## Zn2SeTe [P3m1, #156]
LAK results
volume: 26.9 Å³/atom

## MgCd5S6 [P31m], +2% uniaxial strain along [0001]
r²SCAN results
volume: 25.1 Å³/atom

## baddeleyite-type NbNO [P21/c], +1.5% uniaxial strain along [001]
PET-MAD-S 1.6 (machine-learned potential) results
volume: 10.9 Å³/atom
experiment: unstrained NbNO (P21/c): volume 10.65 Å³/atom (diffraction)

## RuAl2Co [Fm-3m], at 15 GPa
PBEsol results
volume: 11.5 Å³/atom

## AuPdLi2 [Fm-3m, #225]
rVV10 results
volume: 14.3 Å³/atom

## BeHg2SeTe2 [I-4m2, #119]
SevenNet-l3i5 (machine-learned potential) results
volume: 29.6 Å³/atom

## AuCaGe [P-62m, #189]
PET-OMAD-S (machine-learned potential) results
volume: 20.2 Å³/atom
experiment: AuCaGe (Pnma): volume 20.76 Å³/atom (diffraction)

## Mo2S2SeTe [P3m1, #156]
rVV10 results
volume: 21.1 Å³/atom